[PBE] Bi2FeAlO6 [R3]: maximum spin magnetic moment on a single atom = 3.957 Bohr magnetons
[r²SCAN] Al8CuRh2Ti [Cmmm]: mean density of states in a window of roughly ±0.4 eV centred on E_F = 0.330 states/eV per atom
[PBE+D3(BJ)] Sb4OSe4Te [Cm], -1% biaxial strain in the (100) plane: maximum first-shell Te–neighbour separation r_max = 3.455 Å, strain along the (100) plane normal = 0.900 %
[PBE+D3(BJ)] bulk Janus 3R-MoSSe: formation energy = -0.85 eV/atom
[PBEsol] MnP-type PdSi [Pnma], +4.5% biaxial strain in the (010) plane: mean density of states in a window of roughly ±0.2 eV centred on E_F = 0.301 states/eV per atom, strain energy per atom = 17.38 meV/atom, direction-averaged in-plane stress σ_ip (positive for tension) = 4.702 GPa
[vdW-DF-C09] SnHfS2Se2, two-dimensional crystal, -0.8% in-plane biaxial strain: mean density of states in a window of roughly ±0.2 eV centred on E_F = 0.177 states/eV per atom, strain energy per atom = 1.320 meV/atom, average in-plane stress σ_2D (+ tensile, − compressive) = -0.671 N/m
[r²SCAN] tetragonal BTO [P4mm] (remark: without LO-TO splitting): highest optical phonon frequency at Γ = 552 cm⁻¹; vs measured: highest zone-centre phonon 520 cm⁻¹ (tetragonal perovskite, powder, 300 K, Raman spectroscopy)
[r²SCAN] AlBSb2 [P3m1]: mass density = 4.929 g/cm^3, avg. NN distance r_NN = 2.414 Å, a = 4.014 Å, c = 20.38 Å
[WC] TiPtSi [F-43m] (remark: doubtful: it includes the strain energy of another functional's geometry): formation energy = -0.63 eV/atom
[r2SCAN+rVV10] titanium(IV) sulfide [P-3m1], +2.4% equibiaxial strain in (0001), other strain components zero: lowest Γ-point phonon frequency excluding acoustic modes (imaginary reported as negative) = 130.1 cm⁻¹
[PBEsol] Cd4SSeTe2 [P3m1]: formation energy = -0.46 eV/atom
[LDA] yttrium indium oxide [R32]: electron band mass = 0.33 m0
[r2SCAN+rVV10] boron arsenide [P6_3/mmc], +3% equibiaxial strain in (0001) (remark: doubtful: so small a gap may close between the k-points): calculated band gap = 0.09 eV; vs measured: unstrained BAs (zincblende, F-43m): band gap 1.82 eV
[SCAN] sulphur [P3_121]: cell volume per atom = 26.7 Å³ per atom; vs measured: S (Fddd): volume 26.15 Å³/atom (293 K, diffraction)
[PW91] Ti2ZrPb3O9 [P4mm], -0.5% strain applied along the [001] axis: directional harmonic mean hole mass ⟨1/m_h*⟩⁻¹ = 0.494 m0
[MACE-MPA-0 (machine-learned potential)] AgMo5 [P2/m]: Voigt–Reuss–Hill shear modulus = 73.10 GPa, aggregate Young's modulus Y (VRH) = 198.2 GPa